Calculated properties

Compound  Symmetry  Method  Remark  Refractive index  Birefringence magnitude  expt.
cubic boron nitride  -  HSE06+D3  of the electrons alone, at long wavelengths  2.09  0.000  refractive index 2.117 (zincblende, nominally at 540-590 nm); BN (hexagonal layered (hBN), P63/mmc): size of the birefringence 0.9 (single crystal, at 250 nm, optically negative, imaging spectroscopic ellipsometry)
ilmenite nickel titanate  R-3, #148  RPBE  of the electrons alone, at long wavelengths  2.79  0.155  -